Simulation summary

Sm₂MnTiO₆ (P2₁/c, #14)
functional: HSE06
energy of formation: -3.20 eV/atom

Cs₂Pt (P6₃/mmc, #194)
functional: HSEsol
energy of formation: 0.02 eV/atom

Co2Se3S12 (R3)
functional: PBE
energy of formation: -0.10 eV/atom

AgF₂ (Cmce, #64)
functional: r2SCAN
energy of formation: -1.33 eV/atom
lab value: AgF2 (Pbca): formation enthalpy = -360.1 kJ/mol (at 298 K, from a thermochemical table)

Sr₃CoO₃I₂ (P6̄m2, #187)
functional: r2SCAN+U
energy of formation: -2.28 eV/atom

YZr₅Pb₂Se (Amm2, #38)
functional: r2SCAN
energy of formation: -0.60 eV/atom

Bi₂Hf₂S₇ (P3̄m1, #164)
functional: r2SCAN+rVV10
energy of formation: -1.12 eV/atom

NaBa₂Cd₆ (I4₁/amd, #141)
functional: r2SCAN
energy of formation: -0.27 eV/atom

Na₂Bi (P6̄2c, #190)
functional: r2SCAN
energy of formation: -0.46 eV/atom

CrV2O4 (I41md)
functional: r2SCAN
energy of formation: -2.40 eV/atom

LiRuAs (P4/nmm, #129)
functional: r2SCAN
energy of formation: -0.59 eV/atom

CoGe (Pnma, #62)
functional: r2SCAN
energy of formation: -0.10 eV/atom

Sc₃Co (Cmcm, #63)
functional: PBE
energy of formation: -0.21 eV/atom

Li2MgRuSi (R3m)
functional: r2SCAN+rVV10
energy of formation: -0.26 eV/atom

Pb4Te3Se (R3m)
functional: r2SCAN+rVV10
energy of formation: -0.51 eV/atom

AgPS3 (C2/m)
functional: r2SCANh
energy of formation: -0.26 eV/atom